Calculated properties

HSE06 predicts that the Rh-Pt-Zn compound RhPt₃Zn₄ (space group No. 123) has a calculated band gap E_g of 0.00 eV.
PBEsol gives ordered InTe₀.₅S₀.₅ (space group No. 31) (-1.2% uniaxial strain along [001]) a strain energy of 1.034 meV atom⁻¹ and an axial stress under uniaxial loading (tensile positive) of -1.021 GPa.
PET-OMAD-S (machine-learned potential) gives 8H-zinc sulphide (at 3 GPa) a volume of 18.5 Å^3/atom. In experiments on ZnS (8-layer polytype, P63mc) at ambient pressure, the volume is 19.71 Å³/atom (diffraction).
MACE-MPA-0 (machine-learned potential) gives SrPtTeO₆ (space group No. 149) (remark: without LO-TO splitting) a maximum zone-center phonon frequency (no LO-TO splitting) of 610 cm^-1.
PBEsol predicts that the Ni-Pd compound Ni₅Pd (space group No. 155) has an enthalpy of formation of 0.07 eV atom⁻¹.
SOGGA gives lithium thioindate (space group No. 156) a wavenumber of the lowest-lying optical phonon at the Brillouin zone centre (negative if imaginary) of 111.4 cm^-1, a ⟨ε_∞⟩ of 5.950, a static refractive index n(0) averaged over directions of 2.439 and an extraordinary minus ordinary refractive index of -0.355. In the lab, LiInS2 (Pna21) shows a refractive index of 2.02 (at 10600 nm, least principal value, 293 K).
r2SCAN gives NaLuPoTe (space group No. 166) (2 + 2 superlattice) a hole effective mass (harmonic mean over directions) of 0.280 m_e.
PBEsol predicts that the Ag-Zn-Ga compound AgZn₂Ga (space group No. 160) (remark: without LO-TO splitting) has a maximum zone-center phonon frequency (no LO-TO splitting) of 209 cm^-1.
r2SCAN+D3(BJ) gives CdI2-type hafnium diselenide (-2% uniaxial strain along [0001]) an average lateral strain of 0.129 %.
HSE06 gives indium niobate (space group No. 216) a calculated band gap E_g of 6.02 eV.
AM05 predicts that Cs₂PdF₃Cl (space group No. 38) (remark: without LO-TO splitting) has a maximum zone-center phonon frequency (no LO-TO splitting) of 506 cm^-1.
PBEsol gives CoNiTe₂O₂ (space group No. 99) (+2.4% biaxial strain in the (001) plane) (remark: doubtful) a strain energy of 11.33 meV atom⁻¹.
SevenNet-0 (machine-learned potential) gives the hafnium zirconium nitride Hf₃ZrN₃ (space group No. 160) a wavenumber of the lowest-lying optical phonon at the Brillouin zone centre (negative if imaginary) of 53.56 cm^-1.
PET-OMAD-S (machine-learned potential) gives the lithium potassium palladium hydride LiKPdH₂ (space group No. 107) a volume of 15.5 Å^3/atom.
r2SCAN+D3(BJ)-ATM predicts that RbPtO₆I (space group No. 149) has an ε_s of 6.7.
r2SCAN predicts that Rb3TlCl4 (space group I4/mmm) has a ⟨ε_∞⟩ of 2.650, a static refractive index n(0) averaged over directions of 1.628 and an extraordinary minus ordinary refractive index of -0.021.
PET-OMat-S (machine-learned potential) gives IrPt2Fe (space group Pmmm) (remark: not the ground state) a wavenumber of the lowest-lying optical phonon at the Brillouin zone centre (negative if imaginary) of 87.37 cm^-1.
PBEsol gives zinc oxide (space group No. 156) a calculated band gap E_g of 0.64 eV. Measurements on ZnO (phase not stated) find a band gap of 3.2 eV (probably optical gap).
PBEsol predicts that the Cu-Al compound CuAl (space group No. 62) (remark: without LO-TO splitting) has a maximum zone-center phonon frequency (no LO-TO splitting) of 357 cm^-1.
HSE06+D3(BJ) gives yttrium oxyiodide (space group No. 166) a calculated band gap E_g of 3.08 eV.
PBEsol predicts that the Ta-Au-Co compound TaAuCo (space group No. 194) has an enthalpy of formation of -0.05 eV atom⁻¹.
PET-MAD-S 1.6 (machine-learned potential) predicts that TaV5Pd4 (space group Cmmm) has a B_0 of 168 GPa.
r2SCAN predicts that the barium magnesium sulfide BaMg₃S₄ (space group No. 194) has a D_calc of 3.389 g/cm3, an average distance from each atom to its closest neighbor of 2.700 Å, a unit-cell edge length a of 3.853 Å, a unit cell dimension c of 25.80 Å and a mean distance between the S site and its first-shell neighbors of 2.657 Å.
HSE06 gives DyCuP2 (space group I-4m2) a magnetic moment per atom of 1.25 μB/atom.